ordered SnS0.25Se0.5Te0.25 (space group Pm), 2D form, 1L nanosheet
functional: RPBE
remark: doubtful
valence band maximum below the vacuum level: 4.24 eV

ZrSnSe4 (space group Imma), (110) facet, 8.2-Å-thick slab
functional: RPBE
valence band maximum below the vacuum level: 5.65 eV

SiO2 (space group Cc), (010) facet, 13.2-Å-thick slab
functional: DFT (PBE)
EA: 4.93 eV
measured: SiO2 (phase not stated): electron affinity 0.9 eV

isoferroplatinum (FePt3)
functional: DFT (PBEsol)
average DOS within approximately ±0.4 eV of the Fermi level: 1.085 states/eV per atom
spin polarization near EF: -40.03 %
largest single-site spin moment (m_max): 3.263 Bohr magnetons
measured: ordered moment 3.3 μB (for Fe, neutron diffraction)

ordered Hf0.5Zr0.5O2 (space group Pmmn), (010) facet, 5.4-Å-thick slab
functional: PBE0@PBE
calculated minimum vertical band gap: 5.039 eV

ordered Zr0.5Ti0.5N (space group R-3m), (11-20) facet, 4.7-Å-thick slab
functional: DFT (PBE)
remark: doubtful
average DOS within approximately ±0.2 eV of the Fermi level: 0.526 states/eV per atom

ordered Cd0.25Hg0.75Te (space group P-43m)
functional: DFT (PBEsol)
D_calc: 7.384 g/cc
average nearest-neighbor distance ⟨dNN⟩: 2.815 Å
unit-cell edge length a: 6.506 Å
average nearest-neighbor distance around Hg (CN = 4): 2.819 Å
average nearest-neighbor distance around Cd (CN = 4): 2.812 Å

antiperovskite Sr3SnO, Sb(Sn), 1 of 7 replaced
functional: DFT (PBEsol)
substitution energy: -0.37 eV

2H-SiC, (10-10) facet, H-terminated 10.7 Å slab
functional: PBE+D3
remark: doubtful: it includes the strain energy of another functional's geometry
E_surf with the bulk solid and H2 molecules as reference states: 0.107 J/m^2

Co3Al (space group Pm-3m)
functional: DFT (PBEsol)
average DOS within approximately ±0.2 eV of the Fermi level: 1.540 states/eV per atom
mean carrier speed at the Fermi energy: 1.565 10⁵ m/s
spin polarization near EF: -85.05 %
largest single-site spin moment (m_max): 1.349 Bohr magnetons

WSnS2Se2 (space group P3m1), Mo(W), 1 of 4 replaced
functional: PBE+D3(BJ)
average DOS within approximately ±0.4 eV of the Fermi level: 0.234 states/eV per atom

Mg2AuCd (space group Fm-3m)
functional: DFT (PBEsol)
average DOS within approximately ±0.2 eV of the Fermi level: 0.283 states/eV per atom
mean carrier speed at the Fermi energy: 12.86 10⁵ m/s

Ta2Ti2P3N (space group I4/mmm)
functional: DFT (LDA)
average volume per atom: 14.1 Å³/atom

CuCr2Se4 (space group I41/amd)
functional: DFT (PBEsol)
average DOS within approximately ±0.4 eV of the Fermi level: 0.343 states/eV per atom
spin polarization near EF: 66.95 %
largest single-site spin moment (m_max): 2.617 Bohr magnetons
measured: CuCr2Se4 (spinel, Fd-3m): ordered moment 2.3179 μB (for Cr, 298 K, B site)

Rb4PdPtC4 (space group C2/m)
functional: DFT (LDA)
remark: doubtful
mh* (harmonic average over directions): 0.525 m_0

CdIn4As4S (space group R3m), (11-20) facet, 8.7-Å-thick slab
functional: r²SCAN+D3(BJ)
remark: doubtful: it includes the strain energy of another functional's geometry
surface energy γ: 0.63 J/m^2

Sn3TeSe5, sheet
functional: PBEsol+D3(BJ)
remark: doubtful
valence band maximum below the vacuum level: 5.76 eV

Fe3Ni5 (space group P2/m)
functional: EAM (force field)
bulk elastic modulus: 151 GPa

GdCoNi4 (space group Cmmm)
functional: DFT (PBEsol)
D_calc: 9.490 g/cc
average nearest-neighbor distance ⟨dNN⟩: 2.450 Å
unit-cell edge length a: 4.883 Å
lattice constant b: 8.274 Å
c: 3.906 Å
average nearest-neighbor distance around Co (CN = 6): 2.381 Å

ordered HfS0.5Se1.5 (space group Pm)
functional: r²SCAN+D3(BJ)
avg. interlayer spacing: 6.139 Å

In2AlP2As (space group P3m1), Ge substituting for Al, 1 in 4
functional: HSEsol
remark: doubtful
cell spin magnetic moment: 0.000 Bohr magnetons
largest single-site spin moment (m_max): 0.000 Bohr magnetons

Rb2NiF6 (space group Fm-3m)
functional: DFT (PBEsol)
εs: 5.1

Nb3VS4Se4, 2D form
functional: HSE03
remark: doubtful
magnetization M: 0.20 μB per atom

HfZrZn (space group I4mm), (110) facet, 11.4-Å-thick slab
functional: DFT (PBE)
work function Φ: 4.23 eV

AuCuO4F2 (space group C2)
functional: hybrid DFT (HSE06)
calculated minimum vertical band gap: 1.875 eV

ordered WTe0.75Se1.25, 2D form
functional: DFT (PBEsol)
remark: doubtful: the cell and its end members may not have kept one structure
mixing enthalpy ΔH_mix with respect to WTe2 and WSe2 in the same 2D structure: 10.45 meV per atom

HfSnSSe3 (space group P3m1), Sn(Se)^{0} (site 2 of 3), supercell size: 24 atoms
functional: PBE+D3(BJ)
cell spin magnetic moment: 0.090 Bohr magnetons
largest single-site spin moment (m_max): 0.007 Bohr magnetons

HfZr2N3 (space group Immm), (001) facet, 4.9-Å-thick slab
functional: DFT (PBE)
work function Φ: 3.20 eV

spinel Sc2ZnO4
functional: DFT (PBEsol)
bulk elastic modulus: 162 GPa

Hf3ZrS8 (space group P-3m1), neutral S vacancy (site 2 of 4), 36-atom cell
functional: rVV10
remark: doubtful: the moment doesn't fit the electron count, so bands are partly filled on this k-mesh
cell spin magnetic moment: 1.533 Bohr magnetons
largest single-site spin moment (m_max): 0.203 Bohr magnetons

Hf3Rh3SiGe2 (space group P-6)
functional: SCAN
average DOS within approximately ±0.4 eV of the Fermi level: 0.494 states/eV per atom

B2 MgAu, (110) facet, 11.5-Å-thick slab
functional: PBE+D3
remark: doubtful: it includes the strain energy of another functional's geometry
surface energy γ: 1.40 J/m^2